DFT results

Task: estimate the HISS result for rhombohedral LiK₂BiBr₆ (#146).
Answer: bulk modulus B0 15 GPa

Task: estimate the SevenNet-l3i5 (machine-learned potential) result for rhombohedral Cd₂Ga₂O₅ (#160).
Answer: bulk modulus B0 135 GPa

Task: estimate the AM05 result for tetragonal Nb₅Ni (#123).
Answer: bulk modulus B0 192 GPa

Q: What does PET-OMat-S (machine-learned potential) give for Ta2NbVN4 (Pmm2)?
A: The bulk modulus B0 is 329 GPa.

Task: estimate the PET-OMAD-S (machine-learned potential) result for half-Heusler TiIrSb.
Answer: bulk modulus B0 178 GPa

Q: What does r²SCAN give for monoclinic ordered CuGaSe₁.₅S₀.₅ (#5)?
A: The bulk modulus B0 is 74 GPa.

Q: What does PET-OMat-S (machine-learned potential) give for Mg2Sc6FeCo3 (I4mm)?
A: The bulk modulus B0 is 71 GPa.

Task: estimate the PBEsol result for orthorhombic GaAlPN (#25).
Answer: bulk modulus B0 121 GPa

Q: What does PBEsol give for monoclinic ordered Ba₁.₅Sr₀.₅AuO₂I (#8)?
A: The bulk modulus B0 is 44 GPa.

Task: estimate the PBEsol result for monoclinic MgCu₂SiS₃Se (#8).
Answer: bulk modulus B0 80 GPa

Task: estimate the MACE-MPA-0 (machine-learned potential) result for tetragonal Y₂NiN₂ (#139).
Answer: bulk modulus B0 147 GPa

Task: estimate the PBEsol result for tetragonal Nb₂Si (#140).
Answer: bulk modulus B0 204 GPa

Q: What does HSE06 give for tetragonal Tl₂AlH₅ (#123)?
A: The bulk modulus B0 is 24 GPa.

Q: What does MACE-MPA-0 (machine-learned potential) give for ScTaN2O (Ima2) (remark: doubtful)?
A: The bulk modulus B0 is 225 GPa.

Task: estimate the optB88-vdW result for HgSnN2 (I-42d).
Answer: bulk modulus B0 104 GPa

Task: estimate the rVV10 result for triclinic Sn₃PtS₄Se₂Te₂ (#1).
Answer: bulk modulus B0 37 GPa

Q: What does PET-OMAD-S+D3(BJ) (machine-learned potential) give for trigonal SnInPSe (#156)?
A: The bulk modulus B0 is 45 GPa.

Q: What does LDA give for zinc-blende AlAs (#216) (external pressure of 6 GPa)?
A: The bulk modulus B0 is 100 GPa.
Measurements on AlAs (F-43m) at ambient pressure find a bulk modulus of 74 GPa (X-ray diffraction in a diamond anvil cell).

Task: estimate the PET-OMat-S (machine-learned potential) result for rhombohedral ordered Cd₀.₈Hg₀.₂Se₀.₂Te₀.₈ (#160).
Answer: bulk modulus B0 35 GPa

Task: estimate the PBEsol result for Sc3AlO (Pm-3m).
Answer: bulk modulus B0 110 GPa

Task: estimate the PBEsol result for BAl3P3Sb (P3m1).
Answer: bulk modulus B0 79 GPa

Task: estimate the PBEsol result for CaMgPd2Si2 (P-3m1).
Answer: bulk modulus B0 87 GPa

Q: What does PBEsol give for monoclinic Mg₂CoZnCu₂ (#12)?
A: The bulk modulus B0 is 110 GPa.

Task: estimate the PET-OMAD-S (machine-learned potential) result for trigonal VTa₄MoC₆ (#164).
Answer: bulk modulus B0 304 GPa